DFT results

compound  space group  theory  computed band gap [eV]  expt.
Na$_{3}$(NO$_{3}$)(SO$_{4}$)·H$_{2}$O  P2$_{1}$/m  HSE06  5.18  -
C$_{10}$H$_{8}$Br$_{2}$CdN$_{2}$  Pban  HSE06  3.33  -
Ba$_{3}$MgGeN$_{4}$  Pnna  HSE06  2.38  -
ScMgPtGa  F$\bar{4}$3m  HSE06  0.00  -
FrCoFeF$_{6}$  Imma  HSE06  2.46  -
calcite-type indium orthoborate  -  HSE06  4.70  band gap 5.4 eV (powder)
HgIn$_{4}$As$_{4}$Se  R3m  GW (G₀W₀@HSE06)  0.32  -
Ag$_{2}$GeSeS$_{2}$  Cmc2$_{1}$  HSE06  1.46  -